Calculations on h-BN (P63/mmc) (+0.75% biaxial strain in the (0001) plane) with DFT (LDA) yield a volume of 8.7 Å³/atom. As measured, unstrained BN (P63/mmc) has a volume of 9.04 Å³/atom (diffraction).
With TPSS, we obtain for PtPdGeSi (P21/m, monoclinic) (+0.5% biaxial strain in the (100) plane) a volume of 15.7 Å³/atom.
With DFT-PBEsol, we obtain for Fe2PtNi (Pmmm, orthorhombic) a volume of 12.3 Å³/atom.
With SevenNet-0 (machine-learned potential), we obtain for MnVAs2Br2 (Pm, monoclinic) (at 1.5 GPa) (remark: doubtful: it relaxed to a cell whose proportions differ from the given one's by over 8%) a volume of 19.8 Å³/atom.
Calculations on CsRb3MnO4 (P-1, triclinic) with PBE+U yield a volume of 22.6 Å³/atom.
With DFT-PBEsol, we obtain for ZrPtSi2 (Pmn21, orthorhombic) (-3% biaxial strain in the (001) plane) a volume of 15.1 Å³/atom.
Calculations on PbSnO3 (Pm-3m) (at 5 GPa) with DFT (LDA) yield a volume of 12.8 Å³/atom. In experiments on PbSnO3 (Fd-3m) at ambient pressure, the volume is 15.39 Å³/atom (diffraction).
Calculations on WMoS4 (P-6m2, hexagonal) (+2% uniaxial strain along [1-100]) with PET-MAD-S 1.6+D3(BJ) (machine-learned potential) yield a volume of 18.1 Å³/atom.
Calculations on Ti3TaNb4Ru8 (P4mm, tetragonal) (at 4 GPa) with DFT-PBE yield a volume of 15.2 Å³/atom.
With DFT-PBE, we obtain for SiZrO4 (I-4m2, tetragonal) (-3.6% biaxial strain in the (001) plane) a volume of 11.3 Å³/atom. Measurements on unstrained SiZrO4 (I41/amd) find a volume of 10.97 Å³/atom (diffraction).
With DFT-PBE, we obtain for KIr4O8 (I4/m, tetragonal) (-3% biaxial strain in the (001) plane) a volume of 12.0 Å³/atom. Experimentally, unstrained KIr4O8 (I4/m) has a volume of 12.23 Å³/atom (110 K, diffraction).
Calculations on In2Ga3P4As (Imm2, orthorhombic) (+1.6% biaxial strain in the (010) plane) with PET-OMat-S+D3(BJ) (machine-learned potential) yield a volume of 23.3 Å³/atom.
With GFN1-xTB (tight binding), we obtain for GaAl2P3 (Imm2, orthorhombic) a volume of 21.8 Å³/atom.
Calculations on Na2TaNbO6 (Fm-3m) (at 12 GPa) with DFT-r2SCAN yield a volume of 11.7 Å³/atom.
Calculations on CaCl2-type CaBr2 (Pnnm) (+1% uniaxial strain along [010]) with PET-OMat-S (machine-learned potential) yield a volume of 34.4 Å³/atom. In the lab, unstrained CaBr2 (Pnnm) shows a volume of 32.74 Å³/atom (diffraction).
Calculations on Ca5ZnO6 (P-3m1, trigonal) with DFT (LDA) yield a volume of 12.4 Å³/atom.